[r²SCAN] SrPd2ZnGa in I-4m2, neutral Zn vacancy, 25-atom cell, from the pure elements (remark: doubtful: the cell's symmetry or starting geometry may have kept it from a lower structure): formation enthalpy = 1.19 eV
[GAM] YZrGe in I4/mmm: near-Fermi-level density of states (DOS, window half-width ≈ 0.4 eV) = 1.055 states/eV per atom
[HSE] Sr2NH in R-3m, (10-10) surface, 5.4 Å film: theoretical E_gap = 0.53 eV
[SevenNet-0 (machine-learned potential)] CaAlF6 in Fm-3m: mean atomic volume = 17.0 A^3/atom
[PBEsol+DMFT] 2H-elemental silver, substitutional Fe, 1 of 36 replaced: highest long-lived on-site d-electron moment in the paramagnetic (PM) phase = 2.750 μB, maximum short-time (τ = 0) d-shell moment = 2.818 μB
[r²SCAN] WIr5Al4 in P4/mmm, tetragonal: mean atomic volume = 13.7 A^3/atom
[HISS] HfPdAu2 in Pmmn, (001) surface, 10.0 Å film: near-Fermi-level density of states (DOS, window half-width ≈ 0.2 eV) = 0.407 states/eV per atom
[TM] YWN3 in Ama2, (100) surface, 3.7 Å film: EA = 2.79 eV
[SCAN+rVV10] Y5Au2Sb in I4/mcm, neutral Y interstitial, 32-atom cell, from the pure elements (remark: doubtful: it includes the strain energy of another functional's geometry): formation enthalpy = 3.13 eV
[MACE-MPA-0 (machine-learned potential)] AuCu3-type YTl3, neutral Y antisite on the Tl site, supercell size: 32 atoms, chemical potential limit: Tl-rich: formation enthalpy = 0.96 eV
[HSE] Mo4Rh5Zn(101) slab in P4/mmm, tetragonal, thickness t = 10.8 Å: theoretical E_gap = 0.00 eV
[LDA+U] β′-lithium nickel phosphate: theoretical largest gap near EF = 3.005 eV, theoretical HOMO-LUMO gap = 3.005 eV; vs experiment: LiNiPO4 (Pnma): optical gap 5.1 eV (powder, main absorption edge in diffuse reflectance)
[r²SCAN] Sr3Cu2AgZn3 in P-62c, hexagonal: near-Fermi-level density of states (DOS, window half-width ≈ 0.4 eV) = 0.566 states/eV per atom
[MACE-MPA-0 (machine-learned potential)] B2 PdIn, Sb substitutional on In, 1 of 16 replaced: energy of substitution = 0.61 eV
[r²SCAN] Cs3PoSe in P-6, hexagonal, Sb substitutional on Po (site 2 of 2), 1 of 6 replaced (remark: doubtful: the cell may not be fully relaxed): lattice parameter along the a axis = 9.854 Å, unit cell dimension c = 6.050 Å
[N12-SX] L12 Pd3Sn in Pm-3m, cubic, Rh substitutional on Sn, 1 of 8 replaced: theoretical HOMO-LUMO gap = 0.000 eV
[MACE-MPA-0 (machine-learned potential)] MnPbTeO6(11-20) slab in P312, trigonal, thickness t = 10.2 Å (remark: not the ground state): E_surf = 0.89 J/m²
[r²SCAN+SOC] Mg2LaZn2Sn2(11-20) slab in R-3m, rhombohedral, thickness t = 11.7 Å: work function φ = 3.76 eV
[HSEsol] CaMg2AsSb(11-20) slab in P3m1, trigonal, thickness t = 9.0 Å: EA = 3.04 eV
[r²SCAN] NaLi3H4Se4 in P2, monoclinic: electron band mass = 0.40 m_e
[GGA-PBEsol] Hf3Ta2NbC6 in P-1, neutral C interstitial, 24-atom cell: near-Fermi-level density of states (DOS, window half-width ≈ 0.4 eV) = 0.253 states/eV per atom
[r²SCANh] Hf4S3Se4Te in Pm: theoretical largest gap near EF = 0.642 eV, theoretical HOMO-LUMO gap = 0.642 eV
[PBEsol+D3(BJ)] beryllium diphosphide (BeP2) in P21/c, monoclinic, (001) facet, thickness t = 10.3 Å: EA = 4.85 eV
[PET-OMat-S (machine-learned potential)] NiPt in P2/m, monoclinic: mean atomic volume = 13.3 A^3/atom